## tetragonal Mo3ReSi8 [P4/mmm, #123]
r2SCAN results
cell volume per atom: 13.2 Å³/atom

## monoclinic Pt3Se4Te2 [C2/m, #12]
optB86b-vdW results
cell volume per atom: 22.2 Å³/atom

## rhombohedral CaHfO3 [R-3, #148]
r²SCANh results
cell volume per atom: 13.4 Å³/atom

## NaZnZr2F11 [C2/m]
PBE results
cell volume per atom: 14.8 Å³/atom
expt.: volume 13.96 Å³/atom (293 K, diffraction)

## orthorhombic AgBH4O4 [Pba2, #32]
r²SCAN+rVV10 results
cell volume per atom: 8.1 Å³/atom

## orthorhombic Li2O5Si2 [Ccc2, #37]
PBE results
cell volume per atom: 11.7 Å³/atom
expt.: volume 11.23 Å³/atom (293 K, diffraction)

## NaAcSe2 [P63mc]
r²SCAN+rVV10 results
cell volume per atom: 30.6 Å³/atom

## tetragonal Hf2InRh2 [P4/mbm, #127]
r2SCAN results
cell volume per atom: 18.3 Å³/atom

## orthorhombic Gd3Ni2 [Pnma, #62]
PBE results
cell volume per atom: 23.6 Å³/atom
expt.: Gd3Ni2 (C2/m): volume 23.18 Å³/atom (293 K, diffraction)

## hexagonal ClCoHO [P6_3mc, #186]
r²SCAN+rVV10 results
cell volume per atom: 12.2 Å³/atom

## monoclinic Li6O7Zr2 [C2/c, #15]
r2SCAN results
cell volume per atom: 10.4 Å³/atom
expt.: volume 10.46 Å³/atom (diffraction)

## tetragonal Cl6K2MnNi [P4/mbm, #127]
r²SCAN+U+rVV10 results
cell volume per atom: 23.1 Å³/atom

## RaCd2As2 [Pnma]
r²SCAN+rVV10 results
cell volume per atom: 27.6 Å³/atom

## K4MgP2 [R-3m]
r2SCAN results
cell volume per atom: 36.5 Å³/atom

## rhombohedral CdNiO3 [R-3, #148]
r2SCAN results
cell volume per atom: 10.9 Å³/atom

## trigonal BaBe2P2 [P-3m1, #164]
r²SCAN+rVV10 results
cell volume per atom: 18.7 Å³/atom

## cubic CsNSn [F-43m, #216]
vdW-DF3-opt2 results
cell volume per atom: 27.9 Å³/atom

## CsCl-type GaIr
r2SCAN results
cell volume per atom: 13.9 Å³/atom
expt.: volume 13.55 Å³/atom (diffraction)

## triclinic PbSeTe3Zr5 [P1, #1], non-spin-polarized
r2SCAN results
cell volume per atom: 23.8 Å³/atom

## hexagonal Hg2Pu [P6/mmm, #191]
HSE06 results
cell volume per atom: 24.7 Å³/atom

## monoclinic O5Rb2SiTi [C2/m, #12]
r2SCAN results
cell volume per atom: 19.5 Å³/atom

## triclinic Br6CsHg2Li [P1, #1]
r²SCAN+rVV10 results
cell volume per atom: 32.4 Å³/atom

## tetragonal AuBr5Fr2 [P4/mmm, #123]
r2SCAN results
cell volume per atom: 40.2 Å³/atom

## cubic AlNb6Sn [Pm-3, #200]
PBE results
cell volume per atom: 18.2 Å³/atom

## rhombohedral B2CaGa2O7 [R32, #155]
r2SCAN results
cell volume per atom: 13.7 Å³/atom

## Lu2Mg2Co15 [P-3m1]
r2SCAN results
cell volume per atom: 13.2 Å³/atom

## triclinic O12V5 [P-1, #2]
r2SCAN results
cell volume per atom: 11.5 Å³/atom

## Na2PtH4 [P4/mmm]
HSE06 results
cell volume per atom: 12.9 Å³/atom
expt.: Na2PtH4 (I4/mmm): volume 13.49 Å³/atom (diffraction)

## rhombohedral CMn2O6S [R3, #146]
r²SCAN+U results
cell volume per atom: 11.1 Å³/atom

## monoclinic F5Fe2Na [P2_1/m, #11]
PBE results
cell volume per atom: 12.4 Å³/atom

## tetragonal As2BaMnZn [I-4m2, #119]
r2SCAN results
cell volume per atom: 23.2 Å³/atom

## KAl(OH)4 [I41/a]
r2SCAN results
cell volume per atom: 11.1 Å³/atom